Computed values

AuSc31Se32S16 (C2/m)
functional: r2SCANh
calculated band gap with spin-orbit coupling: 1.55 eV
density: 4.13 g/cm³
energy above competing phases: 19 meV/atom

As<sub>4</sub>Ga<sub>2</sub>GeZn (I-42m)
functional: r2SCAN+rVV10
formation energy: -0.33 eV/atom

As<sub>9</sub>In<sub>5</sub>Pr<sub>12</sub> (P31m), (2-1-13) face
functional: r²SCAN
adsorption energy of whole H2 in r2SCAN: -0.15 eV

CuGePt<sub>14</sub> (P-1), (001) face
functional: r²SCAN
surface energy: 1.54 J/m2

Li<sub>47</sub>MoNO<sub>23</sub> (Pm)
functional: r²SCAN
bulk modulus: 74 GPa

niobium (Pnma)
functional: r²SCAN
volume: 18.1 Å³/atom
measured: Nb (Im-3m): volume = 18.07 Å³/atom (diffraction)

As<sub>2</sub>Ca<sub>5</sub>Se<sub>6</sub>Sr<sub>2</sub>Zn<sub>2</sub> (P3m1)
functional: r2SCAN+rVV10
volume: 25.7 Å³/atom

RhTi3Se6 (R-3)
functional: r²SCAN
formation energy: -1.17 eV/atom

U4Zr5C9 (C2/m)
functional: r²SCAN
lowest plasma frequency of any direction: 1.98 eV
highest plasma frequency of any direction: 2.32 eV
plasma frequency along a: 2.07 eV
plasma frequency along b: 2.32 eV
plasma frequency along c: 2.02 eV
root-mean-square Fermi velocity: 2.50 10⁵ m/s

MgHf4Nb6Sn4C8 (P2/m)
functional: r²SCAN
energy above competing phases: 26 meV/atom
states at Fermi level: 0.21 per eV per atom

As<sub>2</sub>Ba (P2<sub>1</sub>/c)
functional: r2SCAN+rVV10
net magnetic moment: 0.00 μB/atom

LiMoS<sub>4</sub>V (Pmma)
functional: r²SCAN
shear modulus: 44 GPa
Young's modulus: 109 GPa

ordered Mg<sub>0.25</sub>Zn<sub>0.75</sub>O (I-42m)
functional: r2SCAN+rVV10
density: 5.03 g/cm³
energy above competing phases: 42 meV/atom
cohesive energy: 4.23 eV/atom

tantalum (Im-3m)
functional: r²SCAN
calculated band gap: 0.00 eV
measured: band gap = 0 eV (a metal, no gap)

C<sub>9</sub>F<sub>2</sub>KNb<sub>2</sub>Sc<sub>4</sub>Zr<sub>4</sub> (R-3m)
functional: r2SCAN+rVV10
volume: 12.9 Å³/atom

FeLiO<sub>4</sub>Si (Pnma), (121) face
functional: r²SCAN
surface energy: 1.14 J/m2

Ge<sub>2</sub>N<sub>3</sub>Nb<sub>2</sub>Ti<sub>2</sub> (P-3m1), (0001) face
functional: r²SCAN
work function: 5.48 eV

Ni<sub>2</sub>RhTi (P4/mmm)
functional: r²SCAN
density: 9.03 g/cm³
energy above competing phases: -13 meV/atom
cohesive energy: 5.41 eV/atom
states at Fermi level: 0.46 per eV per atom

Sr2Bi3FeO12 (P-1)
functional: r²SCAN
net magnetic moment: 0.00 μB/atom

L12 GeNi<sub>3</sub> (Pm-3m), (111) face
functional: r²SCAN
adsorption energy of whole H2O in r2SCAN: -0.35 eV

LiCu5Mg3Zn4Al4Se16 (P1)
functional: r²SCAN
shear modulus: 25 GPa
Young's modulus: 66 GPa

Ca<sub>2</sub>PbSnTe<sub>4</sub> (R-3m)
functional: r2SCAN+rVV10
shear modulus: 26 GPa
Young's modulus: 65 GPa

SSb<sub>2</sub>Te<sub>2</sub> (R-3m)
functional: HSE06
calculated band gap: 0.47 eV

CdGe<sub>2</sub>O<sub>5</sub> (C2/c)
functional: r²SCAN
volume: 11.3 Å³/atom